{"formula": "SnSiO4", "sg": "Cmmm", "case": "(010) surface, 16.1 Å film", "xc": "LDA", "calculated energy gap [eV]": 1.70}
{"formula": "chalcopyrite CuGaSe2", "case": "(110)-oriented surface, d_slab = 8.1 Å", "experimental value": "CuGaSe2 (I-42d): electron affinity = 4 eV", "xc": "PBE", "conduction band minimum below the vacuum level [eV]": 4.13}
{"formula": "theta-TaN", "case": "(11-20)-oriented surface, d_slab = 5.9 Å", "xc": "PBEsol", "mean nearest-neighbour distance [Å]": 2.103, "slab thickness between the outermost nuclei [Å]": 4.179, "minimum distance between any two atoms [Å]": 2.047}
{"formula": "ordered In0.5Al0.5N", "sg": "Pmn2_1, no. 31", "case": "neutral hydrogen at an interstitial site (H_i), 32-atom supercell, elemental reference states", "xc": "RPBE", "remark": "doubtful: it includes the strain energy of another functional's geometry", "E_f [eV]": 1.69}
{"formula": "ThPb", "sg": "R-3m, no. 166", "case": "(11-20)-oriented surface, d_slab = 3.5 Å", "xc": "r²SCAN", "work function φ [eV]": 3.29}
{"formula": "Hf3ZrNbC3N2", "sg": "Imm2, no. 44", "xc": "PET-MAD-S 1.6 (machine-learned potential)", "transverse wave speed cT in a polycrystalline solid [km s⁻¹]": 3.853, "Debye temperature from elastic constants [K]": 553.3}
{"formula": "YAl3PN3", "sg": "Cm, no. 8", "xc": "vdW-DF-C09", "mean atomic volume [A^3/atom]": 14.1}
{"formula": "ordered K0.5Na1.5Se", "sg": "P-4m2, no. 115", "xc": "SevenNet-l3i5+D3(BJ) (machine-learned potential)", "bulk modulus B [GPa]": 25}
{"formula": "Ni3Ga", "case": "(111) surface slab, approximately 8 Å thick, with Si on the outermost Ga sites", "xc": "PBEsol", "magnetic moment [μB/atom]": 0.13}
{"formula": "half-Heusler ScNiSb", "case": "lead at the antimony position (Pb_Sb), site fraction 1/8", "xc": "PET-OMat-S (machine-learned potential)", "substitution energy [eV]": 1.32}
{"formula": "W3Ni", "sg": "Pm-3m, no. 221", "case": "(111)-oriented surface, d_slab = 6.7 Å", "xc": "PBEsol", "near-Fermi-level density of states (DOS, window half-width ≈ 0.2 eV) [states/eV per atom]": 1.206}
{"formula": "LaCuOSe", "sg": "P4/nmm", "experimental value": "volume = 18.19 Å³/atom (diffraction)", "xc": "PBEsol", "mean atomic volume [A^3/atom]": 17.4}
{"formula": "ordered Mg0.5Zn0.5O", "sg": "Cmmm, no. 65", "experimental value": "Mg0.5Zn0.5O (alloy): band gap = 4.5 eV (film)", "xc": "PBEsol+D3", "calculated energy gap [eV]": 1.90}
{"formula": "rocksalt TlI", "case": "(001)-oriented surface, d_slab = 10.7 Å", "experimental value": "TlI (Cmcm): ionisation energy = 5.6 eV (p-type)", "xc": "HSE06", "E_vac − E_VBM [eV]": 5.89}
{"formula": "AlGa2As3", "sg": "Imm2, no. 44", "case": "tin at the gallium position (Sn_Ga), site fraction 1/10", "xc": "RPBE", "remark": "doubtful: it includes the strain energy of another functional's geometry", "substitution energy [eV]": 1.31}
{"formula": "CsCl-type MgLa", "case": "(110)-oriented surface, d_slab = 11.2 Å", "experimental value": "bulk MgLa (Pm-3m): band gap = 0 eV (a metal, no gap)", "xc": "PBE", "calculated energy gap [eV]": 0.00}
{"formula": "TiGeSi", "sg": "Imm2, no. 44", "case": "(010)-oriented surface, d_slab = 5.2 Å", "xc": "PBE", "work function φ [eV]": 4.21}
{"formula": "Ti2CN", "sg": "Pmm2, no. 25", "case": "neutral native nitrogen interstitial (N_i), 32 atoms/cell", "xc": "PBE", "near-Fermi-level density of states (DOS, window half-width ≈ 0.4 eV) [states/eV per atom]": 0.590}
{"formula": "ordered ZnS0.5Se0.5", "sg": "P3m1, no. 156", "case": "neutral fluorine at an interstitial site (F_i), (0001)-oriented, in-plane biaxial strain of +3%, supercell size 36 atoms", "xc": "PBEsol", "largest displacement of a host atom [Å]": 0.270}
{"formula": "Ni2PtPd3Si3", "sg": "Amm2, no. 38", "xc": "PET-OMat-S (machine-learned potential)", "Voigt–Reuss–Hill shear modulus [GPa]": 44.70, "Young's modulus (Voigt–Reuss–Hill average) [GPa]": 123.5, "highest zone-center phonon frequency of the computed cell [cm⁻¹]": 393.8, "mixing energy relative to PtPdSi and NiPdSi in the Amm2 structure [meV per atom]": 20.81, "ν_VRH": 0.381, "longitudinal acoustic velocity (polycrystalline average) [km s⁻¹]": 4.901}
{"formula": "Ge3Sn2SiN8", "sg": "Pm, no. 6", "case": "neutral vacancy on the germanium sublattice (V_Ge) (site 3 of 3), 28-atom supercell, elemental reference states", "xc": "MACE-MPA-0 (machine-learned potential)", "E_f [eV]": 8.30}
{"formula": "ScAlO3", "sg": "R3c, no. 161", "experimental value": "ScAlO3 (perovskite, Pnma): longitudinal speed of sound = 10.08 km/s (isotropic aggregate value), transverse speed of sound = 5.72 km/s (isotropic aggregate)", "xc": "PBE", "elastic constant C33 [GPa]": 245.7, "elastic constant C44 [GPa]": 96.08, "highest zone-center phonon frequency of the computed cell [cm⁻¹]": 679.6, "ν_VRH": 0.267, "longitudinal acoustic velocity (polycrystalline average) [km s⁻¹]": 8.833, "transverse wave speed cT in a polycrystalline solid [km s⁻¹]": 4.982}
{"formula": "In2GaAlSb4", "sg": "Cm, no. 8", "case": "(010)-oriented surface, d_slab = 9.1 Å", "xc": "PW91", "E_vac − E_VBM [eV]": 4.56}
{"formula": "cubic TiS2", "sg": "Fd-3m, no. 227", "case": "(001)-oriented surface, d_slab = 7.4 Å", "xc": "PET-MAD-S 1.6 (machine-learned potential)", "surface energy γ [J m⁻²]": 0.49}